DFT results

Crystal  Space group  System  Method  Remark  Result  experimental value
B3CsH3  Fm-3m  -  PBE+D3(BJ)  doubtful: it includes the strain energy of another functional's geometry  formation enthalpy -0.31 eV/atom  -
InN  F-43m  (110) surface, 5.3 Å film  PBE  -  computed direct band gap 0.786 eV  bulk InN (zincblende, F-43m): band gap = 0.61 eV (direct)
strontium calcium copper oxide SrCaCu2O4  P4/mmm  V_Ca⁰, 32-atom supercell, referenced to the pure elements  MACE-MPA-0 (machine-learned potential)  -  energy of formation 7.04 eV  -
manganese platinum antimonide MnPtSb  F-43m  As_Sb, site fraction 1/8  PBEsol  -  DOS near EF (about ±0.4 eV) 0.295 states/eV per atom; net spin magnetisation per cell 32.03 μB; maximum spin magnetic moment on a single atom 3.872 μB  -
C2NTaZr2  I4/mmm  Sn_Zr, site fraction 1/10  r2SCAN  -  substitution energy 5.86 eV  -
rhombohedral bismuth  -  -  PBEsol  -  lattice parameter along the a axis 4.527 Å; unit-cell parameter c 11.64 Å; ρ_calc 10.08 g/cm³; mean nearest-neighbor separation 3.080 Å; smallest interatomic separation 3.080 Å  a = 4.55, c = 11.85 Å (R-3m), density = 9.8 g/cm³ (rhombohedral, 298 K)
cadmium telluride (CdTe)  -  (110) surface plane, t_film = 11.3 Å  revPBE+D3  doubtful: it includes the strain energy of another functional's geometry  E_surf 0.42 J/m2  -
cesium scandium molybdate (CsScMo2O8)  P-3m1  -  RPBE  -  computed bandgap 3.43 eV  -
GaSe  P-6m2  sheet, 4 layers  GLLB-SC  -  computed bandgap 1.92 eV  GaSe (P-6m2): optical gap = 2.4 eV (film, 2 layers, photoluminescence)
zinc tin telluride Zn3SnTe4  Pm-3m  -  PET-MAD-S 1.6 (machine-learned potential)  doubtful: the cell and its end members may not have kept one structure  E_mix (ref. SnTe and ZnTe, both Fm-3m) 34.73 meV per atom  -
sodium manganese cobalt arsenide Na2MnCoAs2  P-4m2  Ga_As, site fraction 1/8  PBEsol  doubtful  net spin magnetisation per cell 5.847 μB; maximum spin magnetic moment on a single atom 2.321 μB  -
Ge2MoSi2Ta(100) slab  C2/m  t_film = 16.3 Å  PBEsol  -  E_surf 1.94 J/m2  -